Simulation summary

SCAN predicts that Pd4Ag5 (C2/m, #12) has a cell volume per atom of 16 Å^3/atom.
DFT-LDA gives GeSe2 (P41212) a cell volume per atom of 25 Å^3/atom.
r2SCAN meta-GGA gives FeCo2Ir2ZnGa2 (Imma, #74) a cell volume per atom of 13 Å^3/atom.
MACE-MPA-0 (machine-learned potential) gives TaWMo4CuIr (Pmm2, #25) (biaxial ε∥ = +3%, (010) plane) a cell volume per atom of 16 Å^3/atom.
rVV10 predicts that C2H7N3O2 (P-1) (-1.2% biaxial strain in the (010) plane) has a cell volume per atom of 8 Å^3/atom. Experimentally, unstrained C2H7N3O2 (P-1) has a volume of 7.98 Å³/atom (293 K, diffraction).
r2SCAN meta-GGA predicts that ordered HgSe0.8Te0.2 (R3m, #160) has an enthalpy of formation of -0.2 eV/atom.
GFN1-xTB (tight binding) predicts that ordered GaP0.75As0.25 (I-42m, #121) has a cell volume per atom of 23 Å^3/atom.
DFT-LDA predicts that chromium diboride (Cmmm, #65) (all spins aligned parallel) has a net magnetization of 0.2 μB per atom.